{"compound": "ScFeGe", "space_group": "P-62m, hexagonal", "system": "(10-10) in-plane biaxial strain of +1%", "experiment": "unstrained ScFeGe (P-62m): c = 3.895 Å", "method": "PBE", "c lattice constant [angstrom]": 4.007, "calculated density [g/cc]": 5.921, "mean nearest-neighbour distance [angstrom]": 2.589, "shortest center-to-vertex distance in the Ge coordination polyhedron [angstrom]": 2.471, "distance from Ge to its farthest first-shell neighbor [angstrom]": 2.790, "ε_⊥ (normal to the (10-10) plane) [%]": -0.915}
{"compound": "HfZrS4", "space_group": "P-3m1, trigonal", "system": "(0001) in-plane biaxial strain of +4.5%", "method": "GW (G0W0@PBE)", "theoretical direct gap E_g,dir [eV]": 2.161}